Computed values

We ran DFT-PBE on β-NaFeO2-type zinc germanium nitride (remark: doubtful: it includes the strain energy of another functional's geometry) and found that its ΔHf is -0.2 eV per atom.
When the (100) facet of orthorhombic ordered Hf0.5Zr0.5O2 (Pmmn) (7.1 Å slab) is calculated with BLYP (remark: doubtful: it includes the strain energy of another functional's geometry), the surface energy per unit area is 0.8 J m-2.
We ran DFT-PBE on monoclinic ordered Al0.25In0.25Ga0.5As (Pm) (remark: doubtful: it includes the strain energy of another functional's geometry) and found that its alloy formation enthalpy from the R3m parent compounds InGaAs2 and AlGaAs2 is 5.053 meV/atom.
We ran DFT (LDA) on a neutral sulfur vacancy defect (Vac_S) (site 2 of 2) in monoclinic Cd3 S1 Se2 (Cm) (relative to the pure elements, supercell of 24 atoms) (remark: doubtful: it includes the strain energy of another functional's geometry) and found that its E_f is 3.0 eV.
When selenium replacing chlorine (Se_Cl) in a sheet of vanadium(III) oxychloride (doped with 25% selenium) is calculated with revPBE (remark: doubtful), the work function φ is 5.2 eV.
We ran DFT-PBE on the (100) facet of orthorhombic hafnium oxide (Pca2_1) (7.8 Å slab) and found that its CBM depth below vacuum is 3.1 eV. As measured, HfO2 (phase not stated) has an electron affinity of 2.5 eV.
We ran DFT-PBEsol on orthorhombic nickel germanide and found that its ΔHf is -0.4 eV per atom.
When a sheet of 3R-tungsten disulfide (2-layer slab) is calculated with rev-vdW-DF2, the computed band gap Eg is 1.4 eV. Experimentally, WS2 (R3m) has an optical gap of 1.95 eV (film, 1 layer, 295 K, micro-photoluminescence peak).
When trigonal B2 N1 P1 (P3m1) is calculated with GLLB-SC, the computed band gap Eg is 1.0 eV.
When the (001) facet of orthorhombic ordered Mg0.6Zn0.4O (Immm) (15.1 Å slab) is calculated with PBE+D2 (remark: doubtful: it includes the strain energy of another functional's geometry), the surface energy per unit area is 1.9 J m-2.
When gallium replacing silicon (Ga_Si) in hexagonal C2 Si1 W1 (P6_3mc) (1 out of 8) is calculated with DFT-PBEsol, the electronic density of states near the Fermi level (within about 0.4 eV) is 0.359 states/eV per atom.
We ran DFT-r2SCAN on CoNiCu2 (Pmm2) and found that its electronic density of states near the Fermi level (within about 0.4 eV) is 0.793 states/eV per atom, its electron spin polarization in an energy window around EF is -54.03 % and its highest spin magnetic moment among all atomic sites is 1.977 Bohr magnetons.
We ran MACE-MPA-0+D3(BJ) (machine-learned potential) on monoclinic Bi1 Sb1 Se1 Te2 (P2_1/m) and found that its K0 is 34 GPa.
When a (111) film of Ni1 Ti2 (~10 Å thick) is calculated with WC, the electronic density of states near the Fermi level (within about 0.2 eV) is 1.792 states/eV per atom.
When BaLaFe2O6 (Fm-3m) is calculated with DFT-r2SCAN (remark: doubtful), the ΔHf is -2.5 eV per atom.
We ran DFT-PBEsol on rhombohedral Bi1 Fe1 La1 O6 Sc1 (R3) (remark: not the ground state) and found that its ΘD (elastic) is 405.5 K.
When a neutral aluminum-on-indium antisite defect (Al_In) in rhombohedral ordered GaAl0.5In0.5O3 (R3) (calculated in a cell of 40 atoms) is calculated with PBE0@PBE, the computed maximum gap around the Fermi energy is 5.111 eV and the computed E_gap (HOMO-LUMO) is 5.111 eV.
When L12 Fe3Pd (Pm-3m) is calculated with DFT-PBE, the electronic density of states near the Fermi level (within about 0.2 eV) is 1.137 states/eV per atom, the average Fermi velocity is 3.057 10⁵ m/s, the electron spin polarization in an energy window around EF is -73.20 % and the highest spin magnetic moment among all atomic sites is 2.805 Bohr magnetons.
We ran SevenNet-l3i5 (machine-learned potential) on orthorhombic ordered Mg0.5Zn0.5Ge2O5 (Amm2) and found that its G_VRH is 65.89 GPa, its VRH-averaged elastic modulus E is 174.1 GPa, its highest Γ-point phonon frequency of the simulation cell is 805.0 cm-1, its alloy formation enthalpy from the Cmcm parent compounds MgGe2O5 and ZnGe2O5 is 0.737 meV/atom, its VRH Poisson's ratio is 0.321 and its longitudinal wave velocity of the polycrystalline aggregate is 7.041 km/s.
When the (100) facet of orthorhombic Ag1 Cu1 In1 Sn1 (Pmn2_1) (4.1 Å slab) is calculated with r2SCAN+rVV10 (remark: doubtful: it includes the strain energy of another functional's geometry), the surface energy per unit area is 0.9 J m-2.
When rhenium replacing molybdenum (Re_Mo) in hexagonal ordered W0.5Mo0.5S2 (P-6m2) (1 out of 4) is calculated with DFT-HSE06, the computed maximum gap around the Fermi energy is 0.550 eV, the computed E_gap (HOMO-LUMO) is 0.000 eV, the net spin magnetization integrated over the cell is 1 Bohr magnetons and the highest spin magnetic moment among all atomic sites is 0.366 Bohr magnetons. Experimentally, undoped W0.5Mo0.5S2 (alloy, P63/mmc) has a band gap of 1.4 eV (photoluminescence at ambient conditions).
We ran DFT-PBEsol on the (100) surface of LiMnAs (P4/nmm) (9.6 Å film) (remark: not the ground state) and found that its average nearest-neighbor distance is 2.402 angstrom, its geometric slab thickness excluding atomic radii is 8.181 angstrom and its shortest nearest-neighbor distance is 2.302 angstrom.
We ran HSE03 on a neutral hafnium vacancy defect (Vac_Hf) in a sheet of ordered Hf0.5Zr0.5Se2 (calculated in a cell of 24 atoms) and found that its ionization energy is 6.3 eV.
When the (111) surface of Zr3Al (Pm-3m) (10.0 Å film) is calculated with PET-MAD-S 1.6 (machine-learned potential), the surface energy per unit area is 1.8 J m-2.